NiCu2Li (space group P4/mmm), Mg substituting for Li, 1 in 8 by LDA -> electronic density of states near the Fermi level (within about 0.4 eV) 0.430 states/eV per atom
ordered PbS0.8Te0.2 (space group I4/m, No. 87) by PBEsol -> cell volume per atom 27.2 Å³/atom
Si3C (space group R3m, No. 160) by Tersoff (force field) -> cell volume per atom 14.5 Å³/atom
ordered InP0.4As0.2Sb0.4(11-20) slab (space group R3m, No. 160), film thickness 4.4 Å by r2SCAN -> E_surf 0.40 J/m²
AlGaInP3 (space group P3m1, No. 156), Sc substitutional on In (Sc_In), 1/4 substitution by B3LYP -> calculated widest gap in the density of states around EF 2.705 eV, calculated gap between the highest occupied and lowest unoccupied levels 2.705 eV
NiW (space group P4/mmm, No. 123) by PBE (remark: doubtful: it includes the strain energy of another functional's geometry) -> ΔHf 0.08 eV per atom
zirconium carbosulfide MAX phase (space group P63/mmc, No. 194) by PBE -> lattice constant a 3.422 Å, length of lattice vector c 12.22 Å, volumetric mass density 6.072 g cm⁻³, average nearest-neighbor distance ⟨dNN⟩ 2.417 Å, smallest interatomic separation 2.326 Å; vs observed: a = 3.396, c = 12.11 Å (diffraction), density = 6.2 g/cm³ (theoretical density from lattice parameters)
ordered Hf0.5Ti0.5GeSi (space group C2, No. 5) by MACE-MPA-0 (machine-learned potential) (remark: without LO-TO splitting) -> maximum zone-center phonon frequency (no LO-TO splitting) 303 cm^-1